First-principles data

Crystal & Symmetry & Case & Functional & Result & measured \\
\hline
Co3 Ge1 Si2 Ti3 & P6̄2m, No. 189 & - & GGA-PBE & a-axis length 6.046 Å; unit-cell parameter c 3.773 Å; density ρ 6.245 g/cm³; average nearest-neighbor distance 2.418 Å; minimum first-shell coordination distance d_min of Ge 2.412 Å; longest Ge–neighbour distance in the first coordination sphere 2.671 Å & - \\
Ga5 In4 Ni3 Tb2 & Cmcm, No. 63 & - & GGA-PBE & a-axis length 13.50 Å; cell length b 7.848 Å; unit-cell parameter c 9.751 Å & - \\
Co1 Ge1 Ni2 Si2 & Pmm2, No. 25 & P = 4 GPa & GGA-PBEsol & a-axis length 2.982 Å; cell length b 3.256 Å; unit-cell parameter c 14.11 Å; density ρ 7.398 g/cm³; average nearest-neighbor distance 2.319 Å; average distance from the Co site to its 10 nearest neighbors 2.491 Å & - \\
As1 Nb1 P1 Ta1 & Cm, No. 8 & uniaxial strain ε = -0.75% along [010] & GGA-PBEsol & a-axis length 11.96 Å; cell length b 3.338 Å; unit-cell parameter c 10.19 Å; density ρ 9.695 g/cm³; average nearest-neighbor distance 2.533 Å; minimum first-shell coordination distance d_min of Ta 2.503 Å & - \\
Co1 Fe4 & Fmmm, No. 69 & biaxial ε∥ = +1%, (001) plane & GGA-PBEsol & a-axis length 2.822 Å; cell length b 4.004 Å; unit-cell parameter c 19.68 Å; density ρ 8.429 g/cm³; average nearest-neighbor distance 2.418 Å; minimum first-shell coordination distance d_min of Co 2.410 Å & - \\
Co1 Nb2 O7 Rb1 & P2/c, No. 13 & - & PBE+U & a-axis length 9.520 Å; cell length b 4.822 Å; unit-cell parameter c 7.115 Å; β (conventional cell) 101.4 degrees & - \\
Bi1 Ge1 In1 Te4 & I4̄m2, No. 119 & P = 6 GPa & GGA-PBE & a-axis length 5.945 Å; unit-cell parameter c 11.55 Å; density ρ 7.378 g/cm³; average nearest-neighbor distance 2.881 Å; minimum first-shell coordination distance d_min of In 2.960 Å; longest In–neighbour distance in the first coordination sphere 2.975 Å & - \\
Ga1 In1 O3 & Cm, No. 8 & uniaxial strain ε = +3% along [001] & GGA-PBEsol & a-axis length 11.95 Å; cell length b 3.167 Å; unit-cell parameter c 6.600 Å; density ρ 6.453 g/cm³; average nearest-neighbor distance 1.961 Å; minimum first-shell coordination distance d_min of Ga 1.867 Å & - \\
alumina (Al₂O₃) & R3m, No. 160 & - & GGA-PBE & a-axis length 3.035 Å; unit-cell parameter c 17.50 Å; density ρ 3.639 g/cm³; average nearest-neighbor distance 1.883 Å & Al2O3 (α (corundum), R-3c): density 3.96 g/cm³ (ceramic, 99.9% pure) \\
TiMoS4 & P-6m2 & - & PBE+D3(BJ) & a-axis length 3.219 Å; unit-cell parameter c 11.85 Å; density ρ 4.248 g/cm³; average nearest-neighbor distance 2.410 Å & - \\
In1 N4 Sb1 Sr2 & C2/m, No. 12 & biaxial ε∥ = +0.75%, (001) plane & GGA-PBE & a-axis length 11.87 Å; cell length b 3.484 Å; unit-cell parameter c 5.937 Å; density ρ 6.447 g/cm³; average nearest-neighbor distance 2.339 Å; minimum first-shell coordination distance d_min of In 2.362 Å & - \\
Co1 Ni2 Ru1 Si8 & P4mm, No. 99 & - & GGA-PBE & a-axis length 3.835 Å; unit-cell parameter c 11.12 Å; density ρ 5.096 g/cm³; average nearest-neighbor distance 2.339 Å & - \\
Ca1 Cu1 O2 & P4/mmm, No. 123 & biaxial ε∥ = +3.6%, (001) plane & LDA & a-axis length 3.922 Å; unit-cell parameter c 3.059 Å; density ρ 4.787 g/cm³; average nearest-neighbor distance 2.092 Å; minimum first-shell coordination distance d_min of Ca 2.487 Å; longest Ca–neighbour distance in the first coordination sphere 2.487 Å & unstrained Ca1 Cu1 O2 (P4/mmm): a = 3.853, c = 3.177 Å (powder) \\
As4 S4 Se1 Te1 & Imm2, No. 44 & uniaxial strain ε = -1.5% along [100] & r2SCAN+D3(BJ) & a-axis length 6.201 Å; cell length b 6.380 Å; unit-cell parameter c 14.07 Å; density ρ 3.785 g/cm³; average nearest-neighbor distance 2.327 Å; minimum first-shell coordination distance d_min of As 2.258 Å & - \\
Hf1 N2 Zr1 & P4/mmm, No. 123 & - & GGA-PBEsol & a-axis length 3.200 Å; unit-cell parameter c 4.530 Å; density ρ 10.66 g/cm³; average nearest-neighbor distance 2.263 Å; minimum first-shell coordination distance d_min of N 2.263 Å; longest N–neighbour distance in the first coordination sphere 2.265 Å & - \\
Ge1 O8 Si3 & C2, No. 5 & biaxial ε∥ = -2.25%, (001) plane & GGA-PBEsol & a-axis length 6.947 Å; cell length b 6.944 Å; unit-cell parameter c 6.990 Å; density ρ 2.806 g/cm³; average nearest-neighbor distance 1.634 Å; minimum first-shell coordination distance d_min of O 1.620 Å & - \\